Calculated properties

RuCo3Ge2Si2 [Cm], -2% biaxial strain in the (001) plane by MACE-MPA-0 (machine-learned potential) -> energy relative to the unstrained cell 7.615 meV/atom, mean in-plane stress, positive in tension -4.236 GPa
NaGaSeTe [R3m] by PBE+D3(BJ) -> density 4.125 g/cm³, mean distance to the nearest neighbour 2.748 Å, lattice constant a 4.251 Å, lattice constant c 23.10 Å, mean distance from the Na site to its 4 nearest neighbours 2.866 Å
PbCdSeTe [R3m], keeping the PbHgSeTe lattice by DFT-PBEsol (remark: doubtful: the gap is so narrow that the bands may be crossed or inverted) -> calculated smallest direct gap 0.758 eV
Sr2TiNbO6 [P4/mmm] by TPSS -> energy of formation -3.08 eV/atom
KLaCr2O6 [P4/mmm], under 2 GPa pressure by PET-OMat-S (machine-learned potential) (remark: without LO-TO splitting) -> top optical phonon 527 cm-1
TiMo3S6Se2, 2D form, strained +2% along both in-plane axes by DFT-PBE -> mean distance to the nearest neighbour 2.447 Å, height between the outermost atoms 3.205 Å, shortest distance from Mo to its first shell of neighbours 2.420 Å, longest distance from Mo to its first shell of neighbours 2.565 Å
rock salt YAs [Fm-3m] by DFT (LDA) -> volume 23.0 Å³/atom; vs experiment: volume = 24.21 Å³/atom (diffraction)
LaSb5O12 [R-3m], +1% biaxial strain parallel to (0001) by DFT-PBEsol -> calculated smallest direct gap 3.232 eV